formula, space group, functional, calculated band gap [eV], measured
chalcopyrite AgAlSe2, -, HSE, 2.30, band gap 2.55 eV
Na3PO2S2, Cm, r2SCAN+rVV10, 3.96, -